| Formula | Space group | Case | measured | Theory | Remark | Result |
|---|---|---|---|---|---|---|
| iron thiochromite | C2/m, monoclinic | (001)-plane biaxial strain: -0.8% | - | optB88-vdW | - | density of states within about 0.2 eV of the Fermi energy 0.721 states/eV per atom |
| Pt8Re | I4/mmm, tetragonal | - | - | BEEF-vdW | - | average volume per atom 15.8 Å³ per atom |
| AlO4VZn | Imma, orthorhombic | - | - | DFT-HSE06 | - | average volume per atom 10.1 Å³ per atom |
| HfS2Se4TiZr | Cm, monoclinic | - | - | DFT (LDA) | doubtful: it includes the strain energy of another functional's geometry | E_form -1.36 eV per atom |
| Mg2BeHgTe4 | P-42m | - | - | DFT-r2SCAN | - | total (electronic + ionic) dielectric constant 10.8 |
| PtSe6TiZr | P3m1, trigonal | - | - | optB88-vdW | doubtful: it includes the strain energy of another functional's geometry | E_form -0.96 eV per atom |
| AgBr2Cs | R-3m, rhombohedral | fixed RbAgBr2 cell | - | r2SCAN+D4 | - | theoretical minimum direct band gap 2.978 eV |
| MgSe4W | P2/c, monoclinic | - | - | DFT (LDA) | - | average volume per atom 22.5 Å³ per atom |
| BeCa2N2 | I4/mmm, tetragonal | - | - | PET-MAD-S 1.6 (machine-learned potential) | - | average volume per atom 14.5 Å³ per atom |
| N2TaTi | P-3m1, trigonal | - | - | PET-OMAD-S (machine-learned potential) | - | C44 164.1 GPa; Poisson's ratio from the Hill-averaged bulk and shear moduli 0.257; isotropic aggregate VP 6.925 km/s; polycrystalline shear wave velocity 3.962 km/s; θD^el 606.4 K |
| BaSrCaS3 | C2/m | - | - | r2SCAN+D4 | - | average high-frequency dielectric constant 4.473; static refractive index n(0) averaged over directions 2.115 |
| Ba3CaFe2Se9 | P3m1 | - | - | rMS-RPBEl | not the ground state | net magnetization 0.00 Bohr magnetons per atom |
| Be5STe4 | R3m | - | - | GFN1-xTB (tight binding) | without LO-TO splitting | highest Γ-point phonon frequency 664 cm⁻¹ |
| GeMgS4Zn | I-4, tetragonal | - | - | DFT-PBEsol | - | average volume per atom 21.2 Å³ per atom |
| HfVB4 | Pmmm | 1 + 1 superlattice | - | DFT-r2SCAN | - | density 8.479 g/cm³; nearest-neighbor distance averaged over all atoms 1.956 angstrom; a-axis lattice constant 3.066 angstrom; lattice constant b 3.293 angstrom; unit-cell parameter c 5.289 angstrom; average distance from V to its 12 nearest neighbors 2.397 angstrom |
| Ga5N2PAs2 | R3m | - | - | PET-OMAD-S (machine-learned potential) | - | E_form -0.17 eV per atom |
| BiInS5Sr2 | Cmc2_1, orthorhombic | - | - | DFT-r2SCAN | - | total (electronic + ionic) dielectric constant 27.1 |
| MnP-type vanadium(II) sulfide | - | (001)-plane biaxial strain: +0.5% | - | CHGNet 0.3.0 (machine-learned potential) | - | min. optical phonon freq. at Γ (imag. as negative) 102.9 cm⁻¹ |
| IrPtSn4 | P4/mmm, tetragonal | (001)-plane biaxial strain: -1.6% | - | PET-OMat-S (machine-learned potential) | - | average volume per atom 22.4 Å³ per atom |
| LiAgAl2Se4 | I-4 | - | - | PET-MAD-S 1.6 (machine-learned potential) | without LO-TO splitting | highest Γ-point phonon frequency 365 cm⁻¹ |
| Fe2IrPb4RuSr2 | C222, orthorhombic | - | - | LDA+SOC | - | net magnetization 0.43 Bohr magnetons per atom |
| CuHfIr | Cmcm, orthorhombic | - | - | DFT-r2SCAN | - | E_form -0.67 eV per atom |
| CaIO6Rh | P312, trigonal | - | - | LAK | - | E_form -1.48 eV per atom |
| AlMg6Sn | P4/mmm, tetragonal | - | - | LAK | - | average volume per atom 21.4 Å³ per atom |
| MgAl2O4 spinel | Fd-3m | -2% biaxial strain in the (110) plane | unstrained MgAl2O4 (Fd-3m): volume 9.42 Å³/atom (diffraction) | rigid-ion Morse (force field) | - | average volume per atom 9.2 Å³ per atom |
| lithium aluminum diselenide | P-3m1, trigonal | - | - | PET-OMAD-S (machine-learned potential) | - | average volume per atom 18.3 Å³ per atom |
| AgAl2Ta | P4/mmm, tetragonal | - | - | DFT (LDA) | - | E_form -0.17 eV per atom |
| AlCu2InS4 | I-42m, tetragonal | -3% [001] uniaxial strain | - | r2SCAN+D3(BJ)-ATM | - | theoretical energy band gap 0.90 eV |
| Be2Hg2STe3 | Pmm2, orthorhombic | - | - | DFT-HSE06 | - | a-axis lattice constant 4.102 angstrom; lattice constant b 4.167 angstrom; unit-cell parameter c 12.17 angstrom; density 6.660 g/cm³; nearest-neighbor distance averaged over all atoms 2.512 angstrom |
| F6KRhSr | P312, trigonal | (11-20)-plane biaxial strain: +1.5% | - | DFT-r2SCAN | - | average volume per atom 16.8 Å³ per atom |
| Ca2DyS3 | P-3m1, trigonal | - | - | DFT-PBEsol | - | average volume per atom 21.8 Å³ per atom |
| GeSi7 | Amm2 | - | - | vdW-DF-cx | - | average volume per atom 20.6 Å³ per atom |